Simulation summary

According to DFT-LDA, wurtz-stannite Ag₂CdSiS₄ ((010)-plane biaxial strain: +2.4%, cell clamped out of plane) has a computed bandgap energy of 0.8 eV. When unstrained Ag2CdSiS4 (Pmn21) is measured, the band gap is 2.56 eV (powder, diffuse reflectance).
At the HSE06 hybrid DFT level, tetragonal Be₂SSe (space group #122) (pressure: 8 GPa) shows a computed bandgap energy of 3.5 eV.
At the SevenNet-0+D3(BJ) (machine-learned potential) level, rhombohedral CaReF₆ (space group #166) (in the SrReF₆ lattice) (remark: doubtful: it relaxed to a cell whose proportions differ from the given one's by over 8%) shows a lowest zone-centre optic mode frequency (negative when imaginary) of -110.5 cm^-1.
According to MACE-MPA-0 (machine-learned potential), monoclinic Sr₂Ir₂ZnCd₃ (space group #6) has an average volume per atom of 25 Å³/atom.
According to HSE06 hybrid DFT, hexagonal HfNi₆Al (space group #187) (in the HfNi₆Sn lattice) has a computed bandgap energy of 0.0 eV.
According to HSE06 hybrid DFT, tetragonal Ge₂SiC (space group #115) (pressure: 3 GPa) has a density of electronic states g(E) within roughly 0.2 eV on either side of the Fermi level of 0.013 states/eV per atom.
According to DFT-LDA, GaAl3N3P (space group Cm) (-3% biaxial strain in the (010) plane) has a computed lowest direct bandgap of 0.494 eV.
According to r2SCAN meta-GGA, tetragonal In₄SbPBi₂ (space group #82) has an E_form of -0.2 eV atom⁻¹.
According to MS0, tetragonal YSi₂TaO₈ (space group #119) has a computed lowest direct bandgap of 3.927 eV.
According to DFT (PBEsol), monoclinic Na₂Pb₂S₃ (space group #12) (+1.5% uniaxial strain parallel to [001]) has a computed bandgap energy of 1.2 eV.
According to HSEsol, NiPtAl2 (space group I-4m2) has a density of electronic states g(E) within roughly 0.2 eV on either side of the Fermi level of 0.174 states/eV per atom and a mean magnitude of the group velocity on the Fermi surface of 10.15 10⁵ m/s.
According to r2SCAN+D3(BJ), tetragonal Nb₂S (space group #129) has an average volume per atom of 17 Å³/atom.